Simulation summary

Q: What does PBE give for Y2CoNiO6 [P4mm, no. 99] (lattice fixed to that of Bi2CoNiO6)?
A: The net magnetic moment μ is 0.15 Bohr magnetons per atom.

Task: estimate the PET-OMAD-S (machine-learned potential) result for W2MoGeSi5 [Fmm2, no. 42] (+2.4% isotropic strain within the (001) plane).
Answer: average volume per atom 14.1 Å^3/atom

Task: estimate the r²SCAN result for NbCoCu [Imma, no. 74] (ε_[001] = -1.2%, uniaxial).
Answer: lattice parameter a 4.767 Å, b 4.845 Å, c-axis length 6.911 Å, volumetric mass density 8.963 g/cm³, average nearest-neighbour interatomic distance 2.535 Å and minimum first-shell distance around Nb 2.801 Å

Task: estimate the PBEsol result for GeSi4 [R3m] (+1.5% biaxial strain in the (0001) plane, other dimensions held).
Answer: hole effective mass m_h* harmonically averaged over directions 0.196 mₑ, strain energy per atom 6.110 meV per atom and average of the two in-plane principal stresses (tension taken as positive) 3.158 GPa

Task: estimate the r²SCAN result for WTa5Cr2N8 [C2/m, no. 12] (remark: doubtful: the run may have ended in a false, metastable or unconverged electronic or spin state).
Answer: maximum local spin moment 0.000 μ_B

Task: estimate the r2SCAN+D4 result for CuGaO2 [P3m1] (at 2 GPa) (remark: doubtful: the average over energy may be far from the value at the Fermi level itself, and can even change the other way).
Answer: mean density of states in a window of roughly ±0.2 eV centred on E_F 0.338 states/eV per atom

Task: estimate the PBEsol result for Ga5Al3N8 [P3m1].
Answer: hole effective mass m_h* harmonically averaged over directions 0.629 mₑ

Q: What does PBE give for BaPbZr2O6 [Pmm2, no. 25] (uniaxial ε_[100] = -3.6%, ε_⊥ = 0)?
A: The average nearest-neighbour interatomic distance is 2.173 Å, the minimum first-shell distance around O is 2.007 Å and the maximum first-shell O–neighbour separation r_max is 2.251 Å.

Q: What does PBEsol+D3(BJ) give for lanthanum hexaboride [Pm-3m, no. 221]?
A: The mean density of states in a window of roughly ±0.2 eV centred on E_F is 0.134 states/eV per atom.

Q: What does PBE+U give for Eu2Sc2Ni7Ge2 [Pbam, no. 55]?
A: The lattice parameter a is 6.836 Å, the b is 16.23 Å and the c-axis length is 3.826 Å.

Task: estimate the r²SCAN result for TiPt3Si4 [Pm].
Answer: mean density of states in a window of roughly ±0.2 eV centred on E_F 0.493 states/eV per atom

Task: estimate the PBE result for ScInGa2O6 [P-3m1] (-1% biaxial strain in the (10-10) plane).
Answer: average volume per atom 11.7 Å^3/atom

Task: estimate the PET-OMAD-S+D3(BJ) (machine-learned potential) result for W4Se7Te [P3m1, no. 156] (+2% isotropic strain within the (0001) plane).
Answer: strain energy per atom 11.06 meV per atom and average of the two in-plane principal stresses (tension taken as positive) 4.502 GPa

Q: What does HSE06 give for a nanosheet of Ge4S2SeTe (remark: doubtful)?
A: The electron affinity (EA) is 3.12 eV.

Q: What does PBEsol give for Hf3VO8 [C2/m, no. 12] (ε_[010] = +3%, uniaxial)?
A: The lattice parameter a is 9.360 Å, the b is 6.465 Å, the c-axis length is 4.709 Å, the volumetric mass density is 8.326 g/cm³, the average nearest-neighbour interatomic distance is 1.996 Å and the minimum first-shell distance around Hf is 2.040 Å.

Task: estimate the Stillinger-Weber (force field) result for CdZnSe2 [P3m1, no. 156] (at 6 GPa) (remark: without LO-TO splitting).
Answer: maximum zone-center phonon frequency (no LO-TO splitting) 345 cm-1

Task: estimate the LDA result for NaNbO3 [Amm2].
Answer: average volume per atom 12.1 Å^3/atom
When NaNbO3 (Pbcm) is measured, the volume is 11.92 Å³/atom (diffraction).

Q: What does CHGNet 0.3.0 (machine-learned potential) give for LiCr2InF8 [I422, no. 97] ((001) biaxial strain, ε_∥ = +2.4%, ε_⊥ = 0)?
A: The strain energy per atom is 4.655 meV per atom and the average of the two in-plane principal stresses (tension taken as positive) is 2.200 GPa.

Task: estimate the rev-vdW-DF2 result for MoVTe4 [P-6m2].
Answer: volumetric mass density 7.222 g/cm³, average nearest-neighbour interatomic distance 2.717 Å, lattice parameter a 3.559 Å, c-axis length 13.78 Å and average of the 3 shortest interatomic distances from the Te site 2.717 Å

Task: estimate the r²SCAN result for Fe2PCl [P4mm, no. 99] (lattice fixed to that of Mn2PCl).
Answer: mean density of states in a window of roughly ±0.4 eV centred on E_F 1.028 states/eV per atom and maximum local spin moment 2.739 μ_B

Q: What does PBE+D3(BJ) give for Zn3InGaO6 [R3m] (+3% uniaxial strain along [0001], other dimensions held)?
A: The hole effective mass m_h* harmonically averaged over directions is 0.837 mₑ.

Q: What does PBE+D3(BJ) give for TiSSe [P-6m2, no. 187]?
A: The mean density of states in a window of roughly ±0.4 eV centred on E_F is 0.368 states/eV per atom.

Task: estimate the PBEsol result for Ga3Al5N8 [Cm, no. 8] (-0.5% isotropic strain within the (001) plane).
Answer: hole effective mass m_h* harmonically averaged over directions 0.634 mₑ, strain energy per atom 0.700 meV per atom and average of the two in-plane principal stresses (tension taken as positive) -1.964 GPa

Q: What does CHGNet 0.3.0 (machine-learned potential) give for yttrium tantalate [P2_1, no. 4] (+1% isotropic strain within the (010) plane)?
A: The average volume per atom is 12.5 Å^3/atom.
In experiments on unstrained YTaO4 (P2/c), the volume is 12.25 Å³/atom (diffraction).

Q: What does r²SCAN give for LaNi2As2 [I4/mmm]?
A: The formation energy from the elements is -0.92 eV atom⁻¹.

Q: What does PET-OMat-S (machine-learned potential) give for rocksalt niobium nitride (lattice fixed to that of HfN)?
A: The v_L (polycrystal) is 6.630 km s⁻¹, the polycrystalline transverse sound velocity is 3.213 km s⁻¹ and the Θ_D (elastic) is 474.2 K.
When unstrained NbN (Fm-3m) is measured, the Debye temperature is 363 K (calorimetric, heat capacity). When unstrained NbN (hexagonal epsilon-NbN, P63/mmc) is measured, the longitudinal speed of sound is 8.77 km/s (ceramic, 300 K, ultrasonic interferometry) and the transverse speed of sound is 4.91 km/s (ceramic, 300 K, ultrasonic interferometry).

Task: estimate the PBEsol result for a nanosheet of SnPt4Se10 (biaxial strain ε_∥ = +3%).
Answer: strain energy per atom 19.45 meV per atom and mean normal membrane stress (tension positive) 2.500 N/m

Task: estimate the HSE06 result for GaSc2N3 [P-3m1].
Answer: theoretical E_g (direct) 3.223 eV

Task: estimate the MACE-MPA-0 (machine-learned potential) result for corundum-type Mg4Ta2O9.
Answer: average volume per atom 11.2 Å^3/atom
Experimentally, it has a volume of 10.82 Å³/atom (diffraction).

Task: estimate the PBEsol result for CaPbHf2O6 [Amm2, no. 38] (at 10 GPa).
Answer: average volume per atom 12.6 Å^3/atom

Q: What does PBE give for YGaAlN3 [Imm2]?
A: The volumetric mass density is 5.618 g/cm³, the average nearest-neighbour interatomic distance is 2.101 Å, the lattice parameter a is 3.106 Å, the b is 4.634 Å, the c-axis length is 9.349 Å and the average of the 6 shortest interatomic distances from the Y site is 2.336 Å.

Q: What does PW91 give for Sn3PtS7Se [R3m, no. 160] (ε_[0001] = +0.5%, uniaxial)?
A: The theoretical VBM–CBM gap is 0.81 eV.